Calculated properties

## Al6 As2 P1 Sb3 in P3m1, #156, biaxially strained by +0.75% in the (0001) plane
r²SCAN results
remark: without LO-TO splitting
highest phonon wavenumber at q = 0 (without LO–TO splitting): 424 cm-1

## InAl4P2As3 in R3m
PET-OMat-S (machine-learned potential) results
frequency of the lowest Γ-point optical mode (negative values denote imaginary frequencies): 41.56 cm-1
direction-averaged lattice contribution to the thermal conductivity at 300 K: 19.75 W m⁻¹ K⁻¹
300 K lattice thermal conductivity (LTC) transverse to the c axis: 25.83 W m⁻¹ K⁻¹
κL along the c axis at 300 K: 7.596 W m⁻¹ K⁻¹
directionally averaged lattice thermal conductivity at 300 K without isotope scattering: 19.76 W m⁻¹ K⁻¹

## Al1 Cu1 Ni1 Zr1 in P-6m2, #187
PET-OMat-S (machine-learned potential) results
frequency of the lowest Γ-point optical mode (negative values denote imaginary frequencies): 112.4 cm-1

## Al1 La3 O1 in Pm-3m, #221, sheared by +2.25% between the [110] and [001] axes
HSE results
near-Fermi-level density of states (DOS, window half-width ≈ 0.2 eV): 0.454 states/eV per atom
E_strain: 1.336 meV per atom
tangential stress: 0.819 GPa

## 1T-SnS2, sheared by +2.4% between the [0001] and [11-20] axes
HSE06+D3(BJ) results
calculated VBM–CBM gap: 2.32 eV
lab value: unstrained SnS2 (P-3m1): band gap = 2.28 eV (single crystal, 300 K, indirect, XPS and IPES)

## In2 La1 Ni4 Sc1 in P-6m2, #187
HSE results
cell volume per atom: 17.8 Å³ per atom

## ordered Ga0.25Al0.75Sb in R3m, #160
r²SCAN results
remark: doubtful
κL along the c axis at 300 K: 32.21 W m⁻¹ K⁻¹

## Al2 Ga1 N3 in Immm, #71, at 6 GPa
DSH results
calculated VBM–CBM gap: 4.98 eV
lab value: Al2 Ga1 N3 (alloy, P63mc): band gap = 4.87 eV (film, optical transmittance and reflectance)

## Cd2 N2 S3 Se3 in P1, #1
r2SCAN+D3(BJ) results
formation energy: 0.13 eV/atom

## As1 Ga4 N2 P1 in R3m, #160
MS-PBEl results
remark: doubtful: it includes the strain energy of another functional's geometry
formation energy: -0.07 eV/atom

## Al1 Pd1 Te4 in C2/m, #12, biaxially strained by -1.6% in the (001) plane
r²SCAN results
a: 12.67 Å
lattice parameter b: 4.009 Å
lattice constant c: 7.001 Å
ρ: 6.803 g/cm³
mean nearest-neighbour distance: 2.717 Å
shortest Te nearest-neighbour distance: 2.686 Å

## Pt2 Ti1 in Immm, #71
r²SCAN results
formation energy: -0.95 eV/atom